Computed values

Compound	Symmetry	System	expt.	Theory	Result
tetragonal Ni<sub>2</sub>CuPb	I4/mmm	-	-	DFT-LDA	electronic DOS in a window of about ±0.2 eV centered on the Fermi energy 0.614 states/eV per atom; mean Fermi velocity ⟨v<sub>F</sub>⟩ 4.854 10⁵ m/s; G<sub>Hill</sub> 42.68 GPa; Young's modulus E in the Hill approximation 118.4 GPa; C<sub>11</sub> 223.5 GPa; C<sub>12</sub> 134.3 GPa
rhombohedral BaTiO<sub>3</sub>	R3m	at 4 GPa	BaTiO3 (R3m) at ambient pressure: volume = 12.84 Å³/atom (diffraction)	vdW-DF-cx	atomic volume 12 A^3/atom
monoclinic Pb<sub>4</sub>Cd<sub>2</sub>S<sub>3</sub>Se<sub>3</sub>	C2/m	+0.75% uniaxial strain along [010]	-	DFT-LDA	atomic volume 24 A^3/atom
monoclinic Ag<sub>4</sub>Cd<sub>2</sub>Si<sub>2</sub>Se<sub>7</sub>S	Pm	-	-	PET-OMat-S (machine-learned potential)	bulk modulus B<sub>0</sub> 46 GPa
trigonal TiSi<sub>5</sub>C<sub>6</sub>	P3m1	-	-	MS-B86bl	electron effective mass m* 1.32 m_0
SrPdH2	R-3m	-	-	BEEF-vdW	formation energy -0.5 eV/atom
Ti5NbN6	P-3m1	-	-	r²SCAN	lattice parameter along the a axis 3.005 angstrom; c lattice constant 14.86 angstrom; D<sub>calc</sub> 5.946 g cm⁻³; mean distance to the closest neighbouring atom 2.121 angstrom
orthorhombic RhAl<sub>2</sub>	Cmcm	-	-	r²SCAN	formation energy -0.8 eV/atom
trigonal In<sub>2</sub>GaP<sub>3</sub>	P3m1	-	-	DD-RSH-CAM	calculated minimum vertical band gap 1.267 eV
tetragonal Nb<sub>2</sub>Ru<sub>3</sub>	I4/mmm	-	-	r²SCAN	D<sub>calc</sub> 10.39 g cm⁻³; mean distance to the closest neighbouring atom 2.626 angstrom; average distance between Nb and its 8 nearest neighbours 2.686 angstrom
rhombohedral BaIrNiCu	R3m	-	-	HSE	atomic volume 21 A^3/atom
tetragonal AuAl<sub>3</sub>As<sub>2</sub>Se<sub>2</sub>	P-4m2	-	-	SevenNet-0 (machine-learned potential)	atomic volume 24 A^3/atom
Ag2SnSSe2	Cmc21	-	-	r²SCAN	lattice parameter along the a axis 12.66 angstrom; unit-cell parameter b 7.353 angstrom; c lattice constant 6.855 angstrom; D<sub>calc</sub> 5.457 g cm⁻³; mean distance to the closest neighbouring atom 2.520 angstrom; average distance between Se and its 4 nearest neighbours 2.622 angstrom
monoclinic YAgO<sub>2</sub>	C2/m	-	-	HSE06+BSE	binding energy of the lowest Q = 0 exciton 0.599 eV; energy of the lowest optically active exciton 3.858 eV; real part of the complex refractive index at 589 nm with excitonic effects 2.366
monoclinic AuBS<sub>2</sub>	P2<sub>1</sub>	-	-	GGA-PBEsol	atomic volume 17 A^3/atom
rhombohedral CdMg<sub>3</sub>STe<sub>3</sub>	R3m	-	-	r²SCAN	lowest zone-center optical phonon frequency (negative if imaginary) 51.04 cm⁻¹